{"compound": "monoclinic Cu₂GeS₃", "system": "+1.6% uniaxial strain along [001]", "method": "HSE06 hybrid DFT", "theoretical band-gap energy [eV]": 1.17, "experiment": "unstrained Cu2GeS3 (Cc): band gap 1.65 eV (powder, 295 K, quantum-efficiency edge)"}
{"compound": "La₂Zn₃Al", "space_group": "Cm", "system": "on the lattice of Y2Zn3Al", "method": "r2SCAN meta-GGA", "nearest-neighbor distance averaged over all atoms [Å]": 2.734, "⟨d_NN⟩ (La site, 16-fold coordination) [Å]": 3.300}
{"compound": "Mn4Pd3Pt", "space_group": "P4/mmm", "method": "r2SCAN meta-GGA", "remark": "not the ground state", "formation energy from the elements [eV/atom]": -0.54}
{"compound": "HgZn₃Se₄", "space_group": "P-43m", "system": "on the lattice of HgZn3S4", "method": "DFT (PBEsol)", "remark": "without LO-TO splitting", "maximum zone-center phonon frequency (no LO-TO splitting) [cm^-1]": 278}
{"compound": "MgCdZnTe₃", "space_group": "P1", "method": "optB86b-vdW+U", "theoretical band-gap energy [eV]": 1.50}
{"compound": "ScZrRuPt", "space_group": "F-43m", "system": "+1% biaxial strain in the (001) plane", "method": "r2SCAN meta-GGA", "remark": "doubtful", "ΔE vs. the undeformed cell [meV/atom]": -0.564}
{"compound": "Al₄P₃As", "space_group": "R3m", "system": "-1% biaxial strain in the (0001) plane", "method": "OFR2", "ΔE vs. the undeformed cell [meV/atom]": 2.634, "mean in-plane normal stress in the tension-positive convention [GPa]": -1.906}
{"compound": "BiSbO3", "space_group": "Pna21", "system": "-1.5% uniaxial strain along [100]", "method": "r2SCAN meta-GGA", "remark": "without LO-TO splitting", "maximum zone-center phonon frequency (no LO-TO splitting) [cm^-1]": 669}
{"compound": "K₂AuBi", "space_group": "Cmcm", "method": "DFT (PBEsol)", "formation energy from the elements [eV/atom]": -0.39}
{"compound": "SrMgAl₃", "space_group": "I-4m2", "method": "DFT-LDA", "average DOS within approximately ±0.2 eV of the Fermi level [states/eV per atom]": 0.268}
{"compound": "Ru₂ZrN", "space_group": "Cmmm", "method": "DFT (PBEsol)", "volume [A^3/atom]": 13.7}
{"compound": "CaMgS₂", "space_group": "P4/mmm", "method": "HSE06 hybrid DFT", "theoretical band-gap energy [eV]": 3.11}
{"compound": "K2CoF2Br2", "space_group": "C2/m", "system": "+1% biaxial strain in the (001) plane", "method": "DFT (PBEsol)", "remark": "doubtful: the cell isn't fully relaxed", "lowest optical phonon frequency at Γ (imaginary shown as negative) [cm^-1]": 64.90}
{"compound": "BeZn4SeTe4", "space_group": "Imm2", "system": "-0.75% biaxial strain in the (001) plane", "method": "r2SCAN+SOC", "theoretical band-gap energy [eV]": 1.75}
{"compound": "Sc₂HfTe₄", "space_group": "Cmmm", "system": "+2% biaxial strain in the (001) plane, other dimensions held", "method": "DFT (PBEsol)", "lowest optical phonon frequency at Γ (imaginary shown as negative) [cm^-1]": 16.63}
{"compound": "NaTlS", "space_group": "P3m1", "method": "PET-OMat-S (machine-learned potential)", "lowest optical phonon frequency at Γ (imaginary shown as negative) [cm^-1]": 90.99}